First-principles data

formula & space group & case & theory & remark & result & lab value \\
\hline
diantimony trisulfide (Sb2S3) & R-3m & freestanding sheet, 3 layers & r2SCAN+D3(BJ) & - & average electron effective mass 0.16 mₑ & - \\
K & - & (110) film, about 11 Å thick, with Mg for the outermost K & PBE & - & average distance from each atom to its closest neighbor 3.702 Å; separation of the outermost nuclei along the surface normal 5.228 Å; separation between a replacement atom and the closest atom in the rest of the thin film 3.702 Å & - \\
gamma-indium(II) selenide & - & freestanding sheet, 3 layers & LDA & - & computed E_g 0.74 eV & InSe (R3m): band gap = 1.47 eV (nanostructure, 5 layers, 300 K, Photoluminescence) \\
Re2N & P63/mmc & C substitutional on N, 1 in 8 & SevenNet-l3i5 (machine-learned potential) & - & substitutional energy 0.09 eV & - \\
LiH & Fm-3m & - & PBE & - & lattice parameter a 3.998 Å; density ρ 0.826 g/cm^3; average distance from each atom to its closest neighbor 1.999 Å; min. internuclear distance 1.999 Å & a = 4.1 Å, density = 0.78 g/cm³ (relative density) \\
Cu3AlIn2O6 & C2/m & - & PBE+D3 & doubtful: it includes the strain energy of another functional's geometry & E_form -1.40 eV per atom & - \\
orthorhombic platinum monosilicide & Pnma & Al substitutional on Si, 6.25% Al & r2SCAN & - & lattice parameter a 5.603 Å; lattice parameter b 3.614 Å; c-axis length 5.966 Å; ⟨d_NN⟩ (dopant site, 8-fold coordination) 2.641 Å; relative change in volume per atom 0.046 % & - \\
CoPdPtNi & Pm & - & PBEsol & - & density ρ 13.63 g/cm^3; average distance from each atom to its closest neighbor 2.588 Å; lattice parameter a 5.324 Å; lattice parameter b 2.658 Å; c-axis length 7.687 Å; conventional unit cell angle β 110.2 deg & - \\
CoAg & R-3m & - & PBE & - & near-Fermi-level density of states (DOS, window half-width ≈ 0.2 eV) 0.990 states/eV per atom; Fermi velocity averaged over the Fermi surface 3.489 10⁵ m/s; spin polarisation near the Fermi level -70.91 %; maximum local spin moment 1.798 μB & - \\
Ti2TaAl5 & P4/mmm & neutral vacancy on the Al sublattice (next to 8 Al and 4 Ti), 32-atom cell & PBE & - & near-Fermi-level density of states (DOS, window half-width ≈ 0.4 eV) 0.593 states/eV per atom & - \\
ordered HfS0.5SeTe0.5 & Pm & neutral antisite Se on the S sublattice, 24-atom cell & rev-vdW-DF2 & doubtful & near-Fermi-level density of states (DOS, window half-width ≈ 0.4 eV) 0.106 states/eV per atom & - \\
Ba2P & R-3m & (10-11) surface, 7.8 Å film & WC & doubtful: it includes the strain energy of another functional's geometry & surface formation energy 0.39 J/m² & - \\
Si5C3Ge2 & Cm & - & PBEsol & doubtful: it relaxed to a cell whose proportions differ from the given one's by over 8% & computed E_g 0.00 eV & - \\
TiPS3 & R-3 & - & HSE03 & doubtful & magnetic moment 0.29 μ_B/atom & - \\
LiGeSi & R3m & (11-20)-oriented surface, 7.7 Å film & PBEsol+D3(BJ)+SOC & doubtful & vacuum work function 3.47 eV & - \\
Ca2PbF6 & P-3m1 & - & RPBE & - & harmonic mean of the directional hole effective masses 5.186 mₑ & - \\
LaSbTe & P4/nmm & (100)-oriented surface, 6.5 Å film & PBEsol & doubtful & near-Fermi-level density of states (DOS, window half-width ≈ 0.2 eV) 0.871 states/eV per atom & - \\
ZnP2 & P41212 & (001) surface, 13.8 Å film & PBEsol & - & surface formation energy 0.60 J/m² & - \\
MgPbO2 & P4/nmm & neutral vacancy on the Pb sublattice, 32-atom cell & PBEsol & - & mean outward relaxation of the nearest neighbours around the defect 0.242 Å; max. displacement of host atoms 0.243 Å & - \\
TiNbO4 & Cmmm & (010)-oriented surface, 13.5 Å film & RPBE & doubtful: it includes the strain energy of another functional's geometry & surface formation energy 0.28 J/m² & - \\
cubic rubidium trifluorocadmate & - & Sr substitutional on Rb, 1 in 8 & BLYP+D3 & doubtful & substitutional energy -0.66 eV & - \\
V5B2Si T2 phase & - & - & LDA (VWN) & - & near-Fermi-level density of states (DOS, window half-width ≈ 0.4 eV) 0.453 states/eV per atom & - \\
RbPb2PBr2 & P-6m2 & Se substitutional on Br, 25% Se & r2SCAN & doubtful & total spin moment m_s of the cell 0.184 μB; maximum local spin moment 0.046 μB & - \\
ordered Sn0.5Ge0.5 & Imm2 & (010)-oriented surface, 7.2 Å film, hydrogen-capped & HSE06 & - & electron affinity 4.23 eV & - \\